First-principles data

1. Ir₂RhAl₄ (space group No. 166): N12 density of states N(E) averaged over approximately E_F ± 0.2 eV 0.424 states/eV per atom
2. PtPd2Au (space group P4/mmm), +3% biaxial strain in the (001) plane: r²SCAN+SOC density of states N(E) averaged over approximately E_F ± 0.2 eV 1.197 states/eV per atom, avg. Fermi velocity v_F 2.787 10⁵ m/s, average in-plane stress (tensile positive) 3.422 GPa
3. In₃Al₂As₃Sb₂ (space group No. 44): r2SCAN 50th-percentile optical transition energy 3.902 eV
4. Ti₃Ag₃Ni₂ (space group No. 166): r2SCAN formation energy per atom 0.2 eV/atom
5. C₃H₇NO₂ (space group No. 2), under 1 GPa: r²SCAN+D3(BJ)-ATM (remark: doubtful) hole effective mass (harmonic mean over directions) 3.886 mₑ
6. NaRuO₃ (space group No. 11): SevenNet-0 (machine-learned potential) atomic volume 13 A^3/atom
7. WPt2Co (space group Cmcm), at 6 GPa: PET-OMat-S (machine-learned potential) atomic volume 14 A^3/atom
8. TiMoGe4 (space group F222): r2SCAN cell length a 4.898 Å, unit-cell parameter b 8.709 Å, c 8.723 Å, mass per unit volume 7.754 g/cm3, mean NN distance 2.588 Å
9. C₆H₅FN₂O₂ (space group No. 14): HSE06+D3 calculated direct gap E_g,dir 3.743 eV
10. NbAs (space group No. 109), [100]–[001] shear strain: +0.75%: HSE06 calculated VBM–CBM gap 0.0 eV [lab value: unstrained NbAs (I41md): band gap 0 eV (metallic, no gap)]
11. MnPt₂Co₃ (space group No. 12), +0.75% strain applied along the [010] axis: r2SCAN density of states N(E) averaged over approximately E_F ± 0.2 eV 0.688 states/eV per atom, spin polarization near E_F -54.55 %, maximum local spin moment 3.814 μ_B
12. Mn₃Fe₇Pt₂Pd₂ (space group No. 99): PBEsol (remark: not the ground state; doubtful) density of states N(E) averaged over approximately E_F ± 0.4 eV 1.099 states/eV per atom, spin polarization near E_F -2.58 %
13. TiRu₂Ni (space group No. 123), lattice fixed to that of WRu₂Ni: rMS-RPBEl magnetic moment 0.0 μB/atom
14. Sr₂ZnH₆ (space group No. 164): LDA calculated VBM–CBM gap 0.7 eV
15. ordered Cd₀.₄Hg₀.₆S (space group No. 160), +1.2% strain applied along the [1-100] axis: PBEsol strain energy 0.473 meV atom⁻¹, uniaxial stress (tension positive) 0.563 GPa
16. Ti₂PtCuAl₂ (space group No. 187), -2.4% strain applied along the [1-100] axis: HSE06 calculated VBM–CBM gap 0.0 eV
17. Ca3Cu2Hg2P4 (space group P-3m1): PBEsol mass per unit volume 5.914 g/cm3, mean NN distance 2.592 Å, cell length a 4.124 Å, c 14.72 Å, average distance from the Hg site to its 4 nearest neighbors 2.637 Å
18. Ga₂B₅N₆P (space group No. 160), biaxial ε_∥ = -1%, (0001) plane: optPBE-vdW density of states N(E) averaged over approximately E_F ± 0.4 eV 0.044 states/eV per atom
19. GeP₂O₆F₂ (space group No. 147): DD-r²SCANH calculated direct gap E_g,dir 10.18 eV
20. AlTa₃ (space group No. 71): r2SCAN atomic volume 18 A^3/atom
21. Zr₃IrPdIn₃ (space group No. 174): r2SCAN density of states N(E) averaged over approximately E_F ± 0.2 eV 0.401 states/eV per atom
22. In₂AlGaSe₄ (space group No. 1): PBEsol electron effective mass 0.18 mₑ
23. CdMnGe (space group No. 129), lattice fixed to that of CdMnSi: PBEsol (remark: doubtful) maximum local spin moment 1.943 μ_B
24. LaTaN₂O (space group No. 99): PBEsol atomic volume 13 A^3/atom